{"compound": "Ni3Co5Fe8", "space_group": "No. 10", "method": "EAM (force field)", "remark": "doubtful: it relaxed to a cell whose proportions differ from the given one's by over 8%; without LO-TO splitting", "highest phonon wavenumber at q = 0 (without LO–TO splitting) [cm^-1]": 302}
{"compound": "wurtzite InN", "space_group": "No. 186", "system": "sheared by +2.25% between the [11-20] and [0001] axes", "method": "DFT-PBE", "remark": "without LO-TO splitting", "highest phonon wavenumber at q = 0 (without LO–TO splitting) [cm^-1]": 539, "experiment": "InN (F-43m): highest zone-centre phonon 457 cm⁻¹ (film, Raman scattering)"}